LiCd5O3F5 (space group R3m, no. 160) was studied in PBE+D3(BJ), where its theoretical smallest valence-to-conduction band gap at the same k-point equals 0.903 eV.
RbBe2BO3F2 (space group R32, no. 155) (on the lattice of KBe2BO3F2) was studied in HSE06@PBE, where its theoretical smallest valence-to-conduction band gap at the same k-point equals 8.025 eV. In experiments on unstrained RbBe2BO3F2 (R32), the optical gap is 8.18 eV (UV absorption edge).
Within hybrid DFT (HSE06), ordered PbS0.2Te0.8 (space group I4/mmm, no. 139) (+2% biaxial strain in the (001) plane, other dimensions held) is found to have a theoretical smallest valence-to-conduction band gap at the same k-point of 0.862 eV.
ordered Sn0.25Ge0.75Br2 (space group P-6m2, no. 187) (-4.5% biaxial strain in the (0001) plane, other dimensions held) was studied in HSE06@PBE, where its theoretical smallest valence-to-conduction band gap at the same k-point equals 2.541 eV.